Task: estimate the BLYP result for niobium diarsenide [C2/m] (started as C2/m).
Answer: volume 19.7 Å³ per atom
As measured, it has a volume of 18.01 Å³/atom (295 K, diffraction).

Q: What does rigid-ion Morse (force field) give for titanium orthosilicate [Cmmm] (-1% uniaxial strain along [001])?
A: The volume is 9.3 Å³ per atom.

Task: estimate the r²SCAN result for Mo₄Ti [R3̄m].
Answer: volume 16.2 Å³ per atom

Q: What does GGA-PBEsol give for ordered ZnTe₀.₇₅S₀.₂₅ [Cm] (+2% uniaxial strain along [010])?
A: The volume is 25.8 Å³ per atom.

Q: What does GGA-PBEsol give for zinc telluride [P6₃mc] (+1.5% uniaxial strain along [11-20])?
A: The volume is 27.9 Å³ per atom.
Measurements on unstrained ZnTe (F-43m) find a volume of 28.22 Å³/atom (diffraction).

Q: What does GGA-PBE give for CaS₆SnY₂ [P6̄m2]?
A: The volume is 26.1 Å³ per atom.

Task: estimate the optB88-vdW result for Hf₄S₅Se₂Te [Cm].
Answer: volume 24.2 Å³ per atom

Q: What does SevenNet-l3i5 (machine-learned potential) give for GeHgOSn [R3m]?
A: The volume is 24.6 Å³ per atom.

Task: estimate the r2SCAN+D3(BJ) result for AlBN₂ [P6̄m2] (at 4 GPa).
Answer: volume 11.1 Å³ per atom

Task: estimate the PBE+U result for Co₂O₁₄Sr₅V₃ [P3̄m1].
Answer: volume 13.8 Å³ per atom

Task: estimate the MACE-MPA-0 (machine-learned potential) result for Ge₃Ni₃PtSi [Pm].
Answer: volume 14.1 Å³ per atom

Q: What does RPBE give for Cd4S3Se [P3m1]?
A: The volume is 28.0 Å³ per atom.

Task: estimate the GFN1-xTB (tight binding) result for CGe₄Si₃Sn₂ [R3m] (+1.5% biaxial strain in the (0001) plane).
Answer: volume 22.2 Å³ per atom

Q: What does GGA-PBEsol give for HfO₆Sr₂Ti [I4/m] (+3% biaxial strain in the (001) plane)?
A: The volume is 13.2 Å³ per atom.

Q: What does PET-OMat-S (machine-learned potential) give for ordered Si₂.₅Ge₀.₅P₄ [Pm]?
A: The volume is 20.7 Å³ per atom.

Q: What does SevenNet-l3i5 (machine-learned potential) give for Y2Sc2AlN5 [R3m]?
A: The volume is 12.2 Å³ per atom.